Simulation summary

As measured, PtSi (Pnma) has a formation enthalpy of -120 kJ/mol, or -0.62 eV/atom (298.15 K).
Task: estimate the DFT (PBEsol) result for orthorhombic platinum silicide.
Answer: heat of formation -0.73 eV atom⁻¹